ZrNbMoIr [F-43m]
functional: r2SCAN
atomic volume: 17 A^3/atom

Cu2Sb-type MnAlGe, under biaxial strain of +1% in the (110) plane
functional: HSE12
remark: doubtful
atomic volume: 17 A^3/atom
observed: unstrained MnAlGe (P4/nmm): volume 15.15 Å³/atom (diffraction)

Sr6Te3S2Se [C2]
functional: PBEsol
atomic volume: 32 A^3/atom

Sc2In2C [R-3m]
functional: PBEsol
atomic volume: 20 A^3/atom

TlSe-type InGaSe2 [I4/mcm]
functional: LDA
atomic volume: 24 A^3/atom

α-Sn, under biaxial strain of +3% in the (001) plane
functional: PBEsol+D3(BJ)
atomic volume: 35 A^3/atom
observed: unstrained Sn (Fd-3m): volume 34.19 Å³/atom (diffraction)

MgHgZn2Te4 [I-4]
functional: HSE06
atomic volume: 32 A^3/atom

RbY2InS4 [P-6m2], -2% biaxial strain in the (11-20) plane
functional: CHGNet 0.3.0 (machine-learned potential)
atomic volume: 27 A^3/atom

LiInGeF6 [P312]
functional: PET-MAD-S 1.6 (machine-learned potential)
atomic volume: 15 A^3/atom

GeSi3 [P2/m], under biaxial strain of -1.5% in the (010) plane
functional: Tersoff (force field)
atomic volume: 20 A^3/atom

BaPdTe [I4_1md]
functional: PBEsol
atomic volume: 28 A^3/atom

WMoSi4C6 [P3m1]
functional: rev-vdW-DF2
atomic volume: 11 A^3/atom